Task: estimate the RPBE result for Sc₅GaN₆ [C2/m] (at the lattice parameters of Sc₅InN₆).
Answer: hole effective mass mh* harmonically averaged over directions 0.435 m_0

Experiment gives unstrained LaTaN2O (alloy, Imma) a band gap of 2.0 eV (optical measurement).
Task: estimate the HSE06@PBE result for LaTaN₂O [Fmmm] (uniaxial [010] strain of +2%).
Answer: theoretical direct gap Eg,dir 1.842 eV